Simulation summary

ZnSe by r2SCAN → high-frequency edge of the phonon DOS 248 cm⁻¹, highest zone-center longitudinal optical phonon frequency 248 cm⁻¹, mean phonon frequency 154 cm⁻¹, Debye characteristic temperature from the first moment of the phonon spectrum 296 K, max. phononic bandgap width 0 cm⁻¹, vibrational zero-point energy 28.7 meV atom⁻¹; vs measured: zone-centre LO phonon = 7.6 THz (cubic), Debye temperature = 273 K (cubic, 300 K)
Ca3Co(SeO3)4 in I41/a by r²SCAN+U → high-frequency edge of the phonon DOS 862 cm⁻¹, mean phonon frequency 342 cm⁻¹, Debye characteristic temperature from the first moment of the phonon spectrum 657 K, max. phononic bandgap width 158 cm⁻¹, vibrational zero-point energy 63.7 meV atom⁻¹, constant-volume specific heat (Cv, 298 K) 0.560 J g⁻¹ K⁻¹
BP3N6 in P21/c by r2SCAN → high-frequency edge of the phonon DOS 1403 cm⁻¹, highest zone-center longitudinal optical phonon frequency 1403 cm⁻¹, mean phonon frequency 679 cm⁻¹, Debye characteristic temperature from the first moment of the phonon spectrum 1302 K, max. phononic bandgap width 81 cm⁻¹, vibrational zero-point energy 126.2 meV atom⁻¹
Ba6Os2ON6 in R-3 by r2SCAN (remark: may be too low, without LO-TO splitting) → high-frequency edge of the phonon DOS 887 cm⁻¹
La2NTeF in I-4m2 by r2SCAN → high-frequency edge of the phonon DOS 525 cm⁻¹, highest zone-center longitudinal optical phonon frequency 524 cm⁻¹, mean phonon frequency 205 cm⁻¹, Debye characteristic temperature from the first moment of the phonon spectrum 394 K, max. phononic bandgap width 65 cm⁻¹, vibrational zero-point energy 38.2 meV atom⁻¹
Sr2MnGaTe5 in Cmc21 by r²SCAN+rVV10 → high-frequency edge of the phonon DOS 238 cm⁻¹, mean phonon frequency 107 cm⁻¹, Debye characteristic temperature from the first moment of the phonon spectrum 205 K, max. phononic bandgap width 17 cm⁻¹, vibrational zero-point energy 19.9 meV atom⁻¹, constant-volume specific heat (Cv, 298 K) 0.233 J g⁻¹ K⁻¹
NiWO4 in C2/m by r²SCAN+U → high-frequency edge of the phonon DOS 1049 cm⁻¹, highest zone-center longitudinal optical phonon frequency 1040 cm⁻¹, mean phonon frequency 391 cm⁻¹, Debye characteristic temperature from the first moment of the phonon spectrum 750 K, max. phononic bandgap width 125 cm⁻¹, vibrational zero-point energy 72.7 meV atom⁻¹
KIn(TeO3)2 in Pnma by r2SCAN → high-frequency edge of the phonon DOS 813 cm⁻¹, highest zone-center longitudinal optical phonon frequency 813 cm⁻¹, mean phonon frequency 311 cm⁻¹, Debye characteristic temperature from the first moment of the phonon spectrum 596 K, max. phononic bandgap width 187 cm⁻¹, vibrational zero-point energy 57.8 meV atom⁻¹
Zr2Se in Pnnm by r2SCAN → high-frequency edge of the phonon DOS 249 cm⁻¹, mean phonon frequency 166 cm⁻¹, Debye characteristic temperature from the first moment of the phonon spectrum 318 K, max. phononic bandgap width 0 cm⁻¹, vibrational zero-point energy 30.8 meV atom⁻¹, constant-volume specific heat (Cv, 298 K) 0.270 J g⁻¹ K⁻¹
TaNiTe5 in Cmcm by r²SCAN+rVV10 → high-frequency edge of the phonon DOS 232 cm⁻¹, mean phonon frequency 128 cm⁻¹, Debye characteristic temperature from the first moment of the phonon spectrum 245 K, max. phononic bandgap width 13 cm⁻¹, vibrational zero-point energy 23.8 meV atom⁻¹, constant-volume specific heat (Cv, 298 K) 0.192 J g⁻¹ K⁻¹
WCl4 in P-1 by r²SCAN+U+rVV10 → high-frequency edge of the phonon DOS 391 cm⁻¹, highest zone-center longitudinal optical phonon frequency 390 cm⁻¹, mean phonon frequency 187 cm⁻¹, Debye characteristic temperature from the first moment of the phonon spectrum 359 K, max. phononic bandgap width 49 cm⁻¹, vibrational zero-point energy 34.8 meV atom⁻¹
γ-MnS in P63mc by r2SCAN → high-frequency edge of the phonon DOS 349 cm⁻¹, mean phonon frequency 202 cm⁻¹, Debye characteristic temperature from the first moment of the phonon spectrum 388 K, max. phononic bandgap width 59 cm⁻¹, vibrational zero-point energy 37.6 meV atom⁻¹, constant-volume specific heat (Cv, 298 K) 0.521 J g⁻¹ K⁻¹; vs measured: MnS (NaCl type, Fm-3m): Debye temperature = 419 K (from elastic constants)
YI3 in R-3 by r²SCAN+rVV10 → high-frequency edge of the phonon DOS 209 cm⁻¹, highest zone-center longitudinal optical phonon frequency 209 cm⁻¹, mean phonon frequency 91 cm⁻¹, Debye characteristic temperature from the first moment of the phonon spectrum 175 K, max. phononic bandgap width 17 cm⁻¹, vibrational zero-point energy 17.0 meV atom⁻¹
BaGe7P12 in R-3 by r2SCAN → high-frequency edge of the phonon DOS 446 cm⁻¹, mean phonon frequency 243 cm⁻¹, Debye characteristic temperature from the first moment of the phonon spectrum 466 K, max. phononic bandgap width 34 cm⁻¹, vibrational zero-point energy 45.2 meV atom⁻¹, constant-volume specific heat (Cv, 298 K) 0.429 J g⁻¹ K⁻¹
CuMg2(AsO4)2 in P-1 by r2SCAN → high-frequency edge of the phonon DOS 941 cm⁻¹, highest zone-center longitudinal optical phonon frequency 936 cm⁻¹, mean phonon frequency 413 cm⁻¹, Debye characteristic temperature from the first moment of the phonon spectrum 792 K, max. phononic bandgap width 164 cm⁻¹, vibrational zero-point energy 76.8 meV atom⁻¹
ZnH2C4O4 in C2/c by r2SCAN → high-frequency edge of the phonon DOS 3203 cm⁻¹, highest zone-center longitudinal optical phonon frequency 3203 cm⁻¹, mean phonon frequency 832 cm⁻¹, Debye characteristic temperature from the first moment of the phonon spectrum 1596 K, max. phononic bandgap width 1496 cm⁻¹, vibrational zero-point energy 154.7 meV atom⁻¹
C6H12N6O10Zn in P-1 by r²SCAN+rVV10 → high-frequency edge of the phonon DOS 3649 cm⁻¹, highest zone-center longitudinal optical phonon frequency 3649 cm⁻¹, mean phonon frequency 994 cm⁻¹, Debye characteristic temperature from the first moment of the phonon spectrum 1906 K, max. phononic bandgap width 1498 cm⁻¹, vibrational zero-point energy 184.8 meV atom⁻¹
HgP2 in P63/mmc by r²SCAN+rVV10 → high-frequency edge of the phonon DOS 538 cm⁻¹, mean phonon frequency 202 cm⁻¹, Debye characteristic temperature from the first moment of the phonon spectrum 388 K, max. phononic bandgap width 153 cm⁻¹, vibrational zero-point energy 37.6 meV atom⁻¹, constant-volume specific heat (Cv, 298 K) 0.253 J g⁻¹ K⁻¹
CuTiF6 in P-1 by r2SCAN → high-frequency edge of the phonon DOS 746 cm⁻¹, highest zone-center longitudinal optical phonon frequency 746 cm⁻¹, mean phonon frequency 292 cm⁻¹, Debye characteristic temperature from the first moment of the phonon spectrum 561 K, max. phononic bandgap width 11 cm⁻¹, vibrational zero-point energy 54.4 meV atom⁻¹
Ba3LaInSe6 in R-3c by r²SCAN+rVV10 → high-frequency edge of the phonon DOS 203 cm⁻¹, highest zone-center longitudinal optical phonon frequency 203 cm⁻¹, mean phonon frequency 109 cm⁻¹, Debye characteristic temperature from the first moment of the phonon spectrum 209 K, max. phononic bandgap width 0 cm⁻¹, vibrational zero-point energy 20.3 meV atom⁻¹
Sr3Au2 in R-3 by r2SCAN → high-frequency edge of the phonon DOS 134 cm⁻¹, mean phonon frequency 76 cm⁻¹, Debye characteristic temperature from the first moment of the phonon spectrum 146 K, max. phononic bandgap width 0 cm⁻¹, vibrational zero-point energy 14.2 meV atom⁻¹, constant-volume specific heat (Cv, 298 K) 0.187 J g⁻¹ K⁻¹
SrCaYBiO6 in P-1 by r2SCAN → high-frequency edge of the phonon DOS 668 cm⁻¹, highest zone-center longitudinal optical phonon frequency 665 cm⁻¹, mean phonon frequency 293 cm⁻¹, Debye characteristic temperature from the first moment of the phonon spectrum 562 K, max. phononic bandgap width 71 cm⁻¹, vibrational zero-point energy 54.4 meV atom⁻¹
K2SrV4O12 in P4/nbm by r2SCAN → high-frequency edge of the phonon DOS 1030 cm⁻¹, highest zone-center longitudinal optical phonon frequency 1023 cm⁻¹, mean phonon frequency 370 cm⁻¹, Debye characteristic temperature from the first moment of the phonon spectrum 711 K, max. phononic bandgap width 101 cm⁻¹, vibrational zero-point energy 68.9 meV atom⁻¹
MgInGaF6 in P312 by r2SCAN → high-frequency edge of the phonon DOS 560 cm⁻¹, highest zone-center longitudinal optical phonon frequency 559 cm⁻¹, mean phonon frequency 270 cm⁻¹, Debye characteristic temperature from the first moment of the phonon spectrum 518 K, max. phononic bandgap width 27 cm⁻¹, vibrational zero-point energy 50.2 meV atom⁻¹
Ba2OsH6 in Fm-3m by r2SCAN → high-frequency edge of the phonon DOS 1857 cm⁻¹, mean phonon frequency 727 cm⁻¹, Debye characteristic temperature from the first moment of the phonon spectrum 1395 K, max. phononic bandgap width 678 cm⁻¹, vibrational zero-point energy 135.2 meV atom⁻¹, constant-volume specific heat (Cv, 298 K) 0.244 J g⁻¹ K⁻¹
BaSn4(PO4)6 in R-3 by r2SCAN → high-frequency edge of the phonon DOS 1264 cm⁻¹, highest zone-center longitudinal optical phonon frequency 1264 cm⁻¹, mean phonon frequency 494 cm⁻¹, Debye characteristic temperature from the first moment of the phonon spectrum 947 K, max. phononic bandgap width 313 cm⁻¹, vibrational zero-point energy 91.8 meV atom⁻¹
YNiSi3 in Cmmm by r2SCAN → high-frequency edge of the phonon DOS 484 cm⁻¹, mean phonon frequency 251 cm⁻¹, Debye characteristic temperature from the first moment of the phonon spectrum 482 K, max. phononic bandgap width 40 cm⁻¹, vibrational zero-point energy 46.7 meV atom⁻¹, constant-volume specific heat (Cv, 298 K) 0.469 J g⁻¹ K⁻¹; vs measured: Debye temperature = 466 K (orthorhombic Cmmm, single crystal, calorimetric, thermal relaxation calorimetry)
AgGeF5 in C2/c by r2SCAN → high-frequency edge of the phonon DOS 696 cm⁻¹, highest zone-center longitudinal optical phonon frequency 696 cm⁻¹, mean phonon frequency 287 cm⁻¹, Debye characteristic temperature from the first moment of the phonon spectrum 551 K, max. phononic bandgap width 58 cm⁻¹, vibrational zero-point energy 53.5 meV atom⁻¹
LiSr2CoN2 in P42/mnm by r2SCAN → high-frequency edge of the phonon DOS 705 cm⁻¹, highest zone-center longitudinal optical phonon frequency 701 cm⁻¹, mean phonon frequency 272 cm⁻¹, Debye characteristic temperature from the first moment of the phonon spectrum 522 K, max. phononic bandgap width 165 cm⁻¹, vibrational zero-point energy 50.6 meV atom⁻¹
La3AlCrS7 in P21 by r2SCAN → high-frequency edge of the phonon DOS 491 cm⁻¹, highest zone-center longitudinal optical phonon frequency 489 cm⁻¹, mean phonon frequency 200 cm⁻¹, Debye characteristic temperature from the first moment of the phonon spectrum 385 K, max. phononic bandgap width 63 cm⁻¹, vibrational zero-point energy 37.3 meV atom⁻¹
AgIrCl6 in C2 by r²SCAN+rVV10 (remark: may be too low, without LO-TO splitting) → high-frequency edge of the phonon DOS 342 cm⁻¹
Li2C6H4O8S2·2H2O in P-1 by r²SCAN+rVV10 → high-frequency edge of the phonon DOS 3567 cm⁻¹, highest zone-center longitudinal optical phonon frequency 3567 cm⁻¹, mean phonon frequency 918 cm⁻¹, Debye characteristic temperature from the first moment of the phonon spectrum 1761 K, max. phononic bandgap width 1482 cm⁻¹, vibrational zero-point energy 170.7 meV atom⁻¹